1. LiMg2ReN4 in Pmn21: DFT-HSE06 calculated minimum direct band gap 4.02 eV, calculated energy gap including spin-orbit interaction 3.94 eV, calculated direct gap Eg,dir with spin-orbit coupling included 3.96 eV
2. Fe₃Pu(BO₃)₄ in C2, monoclinic: DFT-HSE06 calculated minimum direct band gap 2.23 eV
3. Rb₃K₂NaBr₆ in C2/m, monoclinic: DFT-HSE06 calculated minimum direct band gap 5.48 eV, calculated energy gap including spin-orbit interaction 5.31 eV, calculated direct gap Eg,dir with spin-orbit coupling included 5.31 eV
4. Cd₄ZnO₅ in R3m, rhombohedral: DFT-HSE06 calculated minimum direct band gap 1.08 eV, calculated energy gap including spin-orbit interaction 1.07 eV, calculated direct gap Eg,dir with spin-orbit coupling included 1.07 eV; vs observed: Cd0.8Zn0.2O (alloy, Fm-3m): optical gap = 2.52 eV (film, Optical gap)
5. TiGeO3 in R-3: DFT-HSE06 calculated minimum direct band gap 2.30 eV, calculated energy gap including spin-orbit interaction 1.84 eV
6. RbNaVTe₃ in Cmcm, orthorhombic: r2SCAN+rVV10 calculated minimum direct band gap 0.35 eV, calculated energy gap including spin-orbit interaction 0.34 eV
7. La₂PH₂I in P3̄m1, trigonal: DFT-r2SCAN calculated minimum direct band gap 1.82 eV, calculated energy gap including spin-orbit interaction 1.60 eV
8. CaAl₁₂Si₄O₂₇ in P3̄, trigonal: GW (G0W0 from r2SCAN) calculated minimum direct band gap 9.25 eV, Z_VBM 0.82, quasiparticle weight at the conduction band minimum 0.86
9. C₃H₂N₆O₂ in P2₁2₁2₁, orthorhombic: DFT-HSE06 calculated minimum direct band gap 5.09 eV, calculated energy gap including spin-orbit interaction 5.07 eV
10. NaGdCr₂O₈ in I4̄m2, tetragonal: DFT-HSE06 calculated minimum direct band gap 3.51 eV
11. Na₂BaSnS₄ in I4̄2m, tetragonal: DFT-HSE06 calculated minimum direct band gap 3.65 eV, calculated energy gap including spin-orbit interaction 3.64 eV, calculated direct gap Eg,dir with spin-orbit coupling included 3.64 eV; vs observed: Na2BaSnS4 (I-42d): band gap = 3.27 eV (powder); Na2BaSnS4 (tetragonal, I-42d): band gap = 3.27 eV (single crystal)
12. YZnInTe₃ in P2₁/m, monoclinic: DFT-HSE06 calculated minimum direct band gap 1.20 eV, calculated energy gap including spin-orbit interaction 1.03 eV, calculated direct gap Eg,dir with spin-orbit coupling included 1.11 eV
13. AgAuAl₂O₄ in P6̄m2, hexagonal: DFT-HSE06 calculated minimum direct band gap 2.71 eV, calculated energy gap including spin-orbit interaction 1.37 eV, calculated direct gap Eg,dir with spin-orbit coupling included 2.47 eV
14. CaZnAs in C2/m, monoclinic: DFT-r2SCAN calculated minimum direct band gap 1.05 eV
15. KMgInP₂ in C2/m, monoclinic: DFT-HSE06 calculated minimum direct band gap 1.84 eV, calculated energy gap including spin-orbit interaction 1.82 eV
16. Fe₂F₅·2H₂O in C2/c, monoclinic: DFT-HSE06 calculated minimum direct band gap 1.45 eV
17. Cs₃Hf₂P₅S₁₈ in Cc, monoclinic: DFT-HSE06 calculated minimum direct band gap 3.18 eV, calculated energy gap including spin-orbit interaction 3.16 eV, calculated direct gap Eg,dir with spin-orbit coupling included 3.18 eV
18. C₁₂H₉ClN₄OS in P1̄, triclinic: DFT-HSE06 calculated minimum direct band gap 3.13 eV, calculated energy gap including spin-orbit interaction 3.10 eV
19. RbSbH₂Br₈ in P1̄, triclinic: DFT-HSE06 calculated minimum direct band gap 2.19 eV, calculated energy gap including spin-orbit interaction 2.04 eV, calculated direct gap Eg,dir with spin-orbit coupling included 2.11 eV
20. CdCoIO6 in P312: DFT-HSE06 calculated minimum direct band gap 3.63 eV, calculated energy gap including spin-orbit interaction 3.22 eV, calculated direct gap Eg,dir with spin-orbit coupling included 3.62 eV
21. NaVO(AsO₄) in P2₁/c, monoclinic: DFT-HSE06 calculated minimum direct band gap 3.20 eV
22. AgCoTeO6 in Cc: DFT-HSE06 calculated minimum direct band gap 1.74 eV, calculated energy gap including spin-orbit interaction 1.66 eV
23. C7H14ClN10O6Sm in P-1: DFT-HSE06 (remark: 4f levels left out) calculated minimum direct band gap 5.36 eV
24. RbCeTe₂ in R3̄m, rhombohedral: DFT-HSE06 calculated minimum direct band gap 2.39 eV